DFT results

crystal & space group & functional & remark & result & measured \\
\hline
beta-nickel monoaluminide & - & r²SCAN & - & DOS near E$_F$ (about ±0.2 eV) 0.400 states/eV per atom; average Fermi velocity 7.222 10⁵ m/s; shear modulus (VRH average) 84.08 GPa; VRH Young's modulus 217.7 GPa; C11 231.1 GPa; C12 149.4 GPa & shear modulus 71.5 GPa (polycrystal, 295 K), Young's modulus 206 GPa (B2), C11 212 GPa (B2, single crystal, 298 K), C12 135.4 GPa (single crystal) \\
Zn$_4$CdMgO$_6$ & #8 & LDA & doubtful: it includes the strain energy of another functional's geometry & ΔE$_f$ -1.69 eV atom⁻¹ & - \\